DFT results

| crystal | symmetry | case | experiment | theory | remark | E_vac − E_VBM [eV] |
|---|---|---|---|---|---|---|
| alpha-cristobalite silicon(IV) oxide(001) | P41212 | 21.1 Å thick film | SiO2 (amorphous): ionisation energy = 9.4 eV | PBE+D3(BJ) | - | 8.1 |
| hexagonal molybdenum(IV) telluride | - | 2D sheet, 2-layer-thick film | MoTe2 (P63/mmc): ionisation energy = 4.9 eV ((0001) face, photoemission) | vdW-DF-cx | - | 5.0 |
| HgBaO2(11-20) | R-3m | 8.4 Å thick film | - | PBE+D3(BJ) | - | 4.2 |
| LaScO3 | P63/mmc | (10-10) surface, 6.5 Å film | - | PBEsol | - | 5.6 |
| TaLaN2O(110) | Fmmm | 11.2 Å thick film | - | PBEsol | - | 4.8 |
| SnS2 (stannic sulfide) | I-42d | (110) facet, 9.7 Å thick film | SnS2 (P-3m1): ionisation energy = 6.44 eV (single crystal, 300 K, slight surface contamination, possible band bending, XPS) | HSE06@PBE | - | 7.3 |
| Ge3SSeTe(11-20) | P3m1 | 6.0 Å thick film | - | HSE06 | - | 4.9 |
| WSTe | P63mc | sheet, 1 layer | - | WC | doubtful | 4.3 |
| MoSSe | - | V_S (q = 0) in a sheet, supercell of 36 atoms | - | PBEsol | doubtful | 5.9 |
| WMoSe2Te2 | Cm | sheet, 2 layers | - | rev-vdW-DF2 | - | 5.1 |
| AlGaN2(11-20) | R3m | 7.9 Å thick film | - | PBE | - | 5.6 |
| 4H-SiC | P63mc | (10-10) surface, 5.4 Å film, hydrogen-capped | - | PBE | - | 5.1 |
| hexagonal gallium monosulfide | - | 2D sheet, layer number N = 1 | GaS (P63/mmc): ionisation energy = 6.5 eV (ultraviolet photoemission in ultrahigh vacuum) | LDA | - | 6.3 |
| ZrTiO4(100) | P-421m | 7.2 Å thick film | - | vdW-DF-cx | - | 7.3 |
| BN | P-6m2 | sheet, 1 layer | - | vdW-DF-cx | - | 5.9 |
| wurtzite zinc telluride(10-10) | P63mc | 7.5 Å thick film | ZnTe (F-43m): ionisation energy = 5.79 eV | WC | - | 5.3 |
| CdZnS2 | P3m1 | (11-20) surface, 7.9 Å film | - | WC | - | 6.1 |
| rutile germanium(IV) oxide(001) | - | 8.7 Å thick film | - | PBEsol | - | 7.0 |
| ScInNP(11-20) | R3m | 5.6 Å thick film | - | PBEsol | - | 4.9 |
| rock-salt AgCl | Fm-3m | (110) surface, 15.4 Å film | AgCl (Fm-3m): ionisation energy = 6 eV (photoemission threshold) | HSE06 | - | 6.5 |
| γ-aluminum trihydride(010) | - | 3.7 Å thick film | - | HSE06+D3(BJ) | - | 6.9 |
| Pb2SeTe(110) | Pmc21 | 12.7 Å thick film | - | PBE | - | 4.5 |
| zinc-blende SiGe(110) | F-43m | H-terminated 6.0 Å slab | - | HSE06@PBE | - | 5.1 |
| AgAlO2 | Pna21 | (010) surface, 10.3 Å film | - | PBE | - | 5.8 |
| rutile HfO2 | P42/mnm | (001) surface, 4.8 Å film | - | HSE06@PBE | - | 6.0 |
| 2H β-gallium monoselenide | - | 2D sheet, layer number N = 1 | GaSe (P-6m2): ionisation energy = 5.4 eV (ultraviolet photoemission in ultrahigh vacuum) | HSE06@PBE | - | 6.2 |
| orthorhombic lithium selenoindate(010) | - | 4.2 Å thick film | - | r2SCAN | - | 6.4 |
| InAs | - | (110) film, about 9 Å thick | - | LDA | - | 5.1 |
| Cs2ZrI6 | Fm-3m | (111) surface, 20.0 Å film | - | r2SCAN | - | 5.9 |
| 1T-PtSe2 | P-3m1 | sheet, 1 layer | - | LDA | - | 5.9 |
| wurtzite GaN | P63mc | (11-20) surface, 4.8 Å film | GaN (P63mc): ionisation energy = 7.5 eV (p-type; sum of electron affinity and band gap) | PBEsol | - | 5.7 |
| HgCdS2 | - | (11-20)-oriented film, parent-cubic {110} orientation, with a thickness of about 8 Å | - | LAK | - | 6.2 |